DFT results

| Compound | Space group | Case | Theory | Remark | Result | experiment |
|---|---|---|---|---|---|---|
| NaLaRu2O6 | No. 44 | - | optB88-vdW | - | density of states N(E) averaged over approximately EF ± 0.2 eV 0.633 states/eV per atom; spin polarisation near the Fermi level -16.48 %; maximum local spin moment 1.092 μ_B | - |
| HfC | P-6m2 | - | PET-MAD-S 1.6 (machine-learned potential) | - | atomic volume 13 Å³/atom | - |
| ZnScAlO4 | No. 74 | in the ZnGaAlO4 lattice | PBEsol | - | bulk modulus K 233 GPa | - |
| BaFe2HfO6 | No. 167 | - | PBE+U | - | a-axis lattice constant 5.348 Å; c-axis length 37.72 Å | - |
| ZrN | Fm-3m | on the lattice of InN | PBE | - | density of states N(E) averaged over approximately EF ± 0.2 eV 0.352 states/eV per atom; mean magnitude of the group velocity on the Fermi surface 9.782 10⁵ m/s | - |
| GaBAsSb | Pmm2 | - | PBE | - | longest As–neighbour distance in the first coordination sphere 2.449 Å | - |
| KSbV2O8 | R-3 | - | PBE | doubtful | hole effective mass (harmonic mean over directions) 5.545 m_e | - |
| Ba2LaNbO6 | C2/m | - | PET-OMAD-S (machine-learned potential) | - | atomic volume 16 Å³/atom | volume 15.61 Å³/atom (300 K, diffraction) |